First-principles data

formula & symmetry & case & expt. & method & workfunction [eV] \\
\hline
(110) C15 LaOs2 surface & - & - & - & r²SCAN & 3.34 \\
AgTi2TaS6 & R-3 & (2-1-16) surface & - & r2SCAN+rVV10 & 5.02 \\
(100) BaPtGe3 surface & I4mm, tetragonal & - & - & PBE & 3.64 \\
(311) Os2ZrAl surface & Fm-3m, cubic & - & - & r²SCAN & 3.63 \\
(0001) BaNiP surface & P63/mmc, hexagonal & no spin & - & PBE & 1.55 \\
(010) CsRbPtGe surface & P21/m, monoclinic & - & - & r2SCAN+rVV10 & 2.13 \\
(010) Ba2Rh5B4 surface & Fmmm, orthorhombic & - & - & r²SCAN & 2.10 \\
(001) ordered W0.25Mo1.75N3 surface & C2, monoclinic & - & - & r²SCAN & 7.15 \\
Y2Ni6In & I41/amd & (001) surface, no spin & - & r²SCAN & 4.10 \\
(010) Mg3Cu2Sb3 surface & Imm2, orthorhombic & another cut & - & r²SCAN & 4.53 \\
(113) Sr3Rh8B6 surface & Fmmm, orthorhombic & - & - & r²SCAN & 3.01 \\
BaAuAs & P63/mmc & (10-12) surface & - & r2SCAN+rVV10 & 3.12 \\
LaAlSi2 & P-3m1 & (10-13) surface & - & r²SCAN & 3.95 \\
(0001) RbAu4Sn5 surface & P63/mmc, hexagonal & - & - & r²SCAN & 1.47 \\
(110) FeSi-type osmium monosilicide surface & - & - & - & r²SCAN & 5.35 \\
(110) cubic NaWO3 surface & - & - & - & r²SCAN & 3.90 \\
(211) dinickel boride surface & I4/mcm, tetragonal & no spin & - & r2SCAN+rVV10 & 5.30 \\
ThO & Fm-3m & (100) surface & - & PBE & 2.83 \\
ThCu2Sn2 & I4/mmm & (103) surface & - & r2SCAN+rVV10 & 3.94 \\
(001) CaLa2Pt2 surface & Pmmn, orthorhombic & - & - & r2SCAN+rVV10 & 2.76 \\
(100) Pt2AuGa surface & P2/m, monoclinic & - & - & r²SCAN & 5.21 \\
Li2Lu2Cu2P3 & P-3m1 & (0001) surface & - & r²SCAN & 1.57 \\
(210) CaScRh2 surface & Fm-3m, cubic & - & - & r²SCAN & 3.20 \\
(001) Ir3P2 surface & P4/nmm, tetragonal & - & - & r²SCAN & 4.97 \\
(110) CsRaPt4 surface & F-43m, cubic & - & - & r2SCAN+rVV10 & 2.63 \\
La2SbO2 & I4/mmm & (100) surface & - & r2SCAN+rVV10 & 2.35 \\
Yb2OsIr & Fm-3m & (110) surface & - & r2SCAN+rVV10 & 3.77 \\
Ba2Pd6Cd & R-3m & (0001) surface & - & r²SCAN & 2.28 \\
(111) ZrAu2Hg surface & Fm-3m, cubic & - & - & r²SCAN & 4.66 \\
Sc & Fm-3m & (311) surface & Sc (P63/mmc): work function 3.5 eV & PBE & 3.18 \\
(110) Ca6AlSbO2 surface & Fm-3m, cubic & - & - & r²SCAN & 2.00 \\
(0001) KTa3SnSb4 surface & P6/mmm, hexagonal & - & - & r2SCAN+rVV10 & 3.08 \\